Simulation summary

Q: What does r²SCAN give for cubic Laves phase YNi2 (remark: without LO-TO splitting)?
A: The maximum zone-center phonon frequency (no LO-TO splitting) is 251 1/cm.

Task: estimate the LDA result for NbIrAgAl (space group F-43m, cubic) (remark: without LO-TO splitting).
Answer: maximum zone-center phonon frequency (no LO-TO splitting) 256 1/cm

Q: What does PET-MAD-S 1.6 (machine-learned potential) give for low-pressure magnesium boron nitride ((0001) biaxial strain, ε = +1.5%) (remark: without LO-TO splitting)?
A: The maximum zone-center phonon frequency (no LO-TO splitting) is 1782 1/cm.

Task: estimate the GGA-PBEsol result for Y2PtAl (space group Amm2, orthorhombic) (remark: without LO-TO splitting).
Answer: maximum zone-center phonon frequency (no LO-TO splitting) 289 1/cm

Task: estimate the rVV10 result for hafnium disulfide (space group Fd-3m, cubic) (remark: without LO-TO splitting).
Answer: maximum zone-center phonon frequency (no LO-TO splitting) 324 1/cm
In the lab, HfS2 (1T, P-3m1) shows a highest zone-centre phonon of 337.4 cm⁻¹ (single crystal, 300 K, Raman scattering).

Q: What does r2SCAN+D3(BJ) give for RbMgTlF4 (space group I4mm, tetragonal) (remark: without LO-TO splitting)?
A: The maximum zone-center phonon frequency (no LO-TO splitting) is 451 1/cm.

Q: What does GGA-PBEsol give for CdZn3Se3Te (space group Cm) (+3% uniaxial strain along [001], other dimensions held) (remark: without LO-TO splitting)?
A: The maximum zone-center phonon frequency (no LO-TO splitting) is 195 1/cm.

Q: What does PET-OMAD-S (machine-learned potential) give for Zn2PbSiN4 (space group Pm, monoclinic) (remark: without LO-TO splitting)?
A: The maximum zone-center phonon frequency (no LO-TO splitting) is 860 1/cm.

Task: estimate the GGA-PBEsol result for TiAu4 (space group I4/m, tetragonal) ((110) biaxial strain, ε = +2.4%) (remark: without LO-TO splitting).
Answer: maximum zone-center phonon frequency (no LO-TO splitting) 206 1/cm

Q: What does WC give for Rb2AuH5 (space group I4mm) (+2.4% biaxial strain in the (001) plane) (remark: without LO-TO splitting)?
A: The maximum zone-center phonon frequency (no LO-TO splitting) is 2040 1/cm.

Q: What does MACE-MPA-0 (machine-learned potential) give for Co2PdSn4 (space group R-3m, rhombohedral) ((0001) biaxial strain, ε = +1.5%) (remark: without LO-TO splitting)?
A: The maximum zone-center phonon frequency (no LO-TO splitting) is 190 1/cm.

Q: What does GGA-PBEsol give for Ti3MoCN3 (space group R3m) (remark: without LO-TO splitting)?
A: The maximum zone-center phonon frequency (no LO-TO splitting) is 685 1/cm.